Net moment: theory against experiment

Eu2In (Pnma): calculated: DFT-PBE 0 μB/atom; DFT (r2SCAN) 0 μB/atom | experiment: 4.8 μB/atom (a lower bound, at 5 K, by magnetisation in high fields, on a polycrystal)
MnPtSi (Pnma): calculated: DFT-PBE 1.013 μB/atom; DFT (r2SCAN) 1.17 μB/atom | experiment: 0.9667 μB (saturation moment per atom, powder, in a saturating field, 1.8 K, SQUID magnetometry)
MgMn6Ge6 (P6/mmm): calculated: DFT (r2SCAN) 1.069 μB/atom; DFT-PBEsol 0.867 μB/atom; DFT (LDA) 0.854 μB/atom | experiment: 0.9385 μB (saturation moment per atom, polycrystal, in a saturating field, 5 K, magnetisation at 9 T)
spinel MnFe2O4: calculated: DFT (LDA) 0.68 μB/atom; PBE0 0.714 μB/atom; DFT (r2SCAN) 0.714 μB/atom | experiment: 0.714 μB (saturation moment per atom, spinel, 0 K)